crystal & space group & experimental value & method & volume [Å³ per atom] \\
\hline
C6H6KLiO7 & P-1 & volume = 9.89 Å³/atom (300 K, diffraction) & r2SCAN+rVV10 & 9.4 \\